DFT results

GGA-PBE run on fcc Co finished: density of states within about 0.2 eV of the Fermi energy = 1.123 states/eV per atom, mean Fermi velocity ⟨vF⟩ = 3.839 10⁵ m/s, spin polarization P close to the Fermi level = -73.58 %, maximum site-projected spin moment = 1.692 μB [expt.: Co (cubic close-packed (fcc), nanocrystalline, Fm-3m): ordered moment = 1.8 μB (film, 21.6 nm, for Co, 300 K, SQUID magnetometry)]
DFT-LDA run on NbSSe, 2D sheet finished: density of states within about 0.2 eV of the Fermi energy = 0.886 states/eV per atom, mean 2D Young's modulus = 92.45 N/m
GGA-PBEsol run on TiNbCN (P4/mmm) finished: density of states within about 0.2 eV of the Fermi energy = 0.364 states/eV per atom, mean Fermi velocity ⟨vF⟩ = 7.508 10⁵ m/s, Hill shear modulus = 199.4 GPa, E_Hill = 491.8 GPa, elastic tensor component C11 = 556.0 GPa, elastic tensor component C12 = 235.8 GPa [expt.: TiNbCN (alloy, Fm-3m): Young's modulus = 460 GPa (sound velocity)]
BLYP run on L12 Ga3Lu, uniaxially strained by +4.5% along [111], zero transverse strain finished: density of states within about 0.2 eV of the Fermi energy = 0.401 states/eV per atom, mean Fermi velocity ⟨vF⟩ = 7.469 10⁵ m/s, strain energy = 10.76 meV atom⁻¹, uniaxial stress σ (positive in tension) = 3.183 GPa
GGA-PBE run on AgNb (P63/mmc) finished: density of states within about 0.2 eV of the Fermi energy = 1.098 states/eV per atom, mean Fermi velocity ⟨vF⟩ = 2.426 10⁵ m/s
GGA-PBEsol run on B4FeMnW4 (P4/m) finished: density of states within about 0.2 eV of the Fermi energy = 0.444 states/eV per atom, spin polarization P close to the Fermi level = -16.16 %, maximum site-projected spin moment = 1.667 μB
SCAN run on Ag3As (Pm-3m) finished: density of states within about 0.2 eV of the Fermi energy = 0.293 states/eV per atom
GGA-PBE run on HfNb3Si4 (Pm) finished: density of states within about 0.2 eV of the Fermi energy = 0.530 states/eV per atom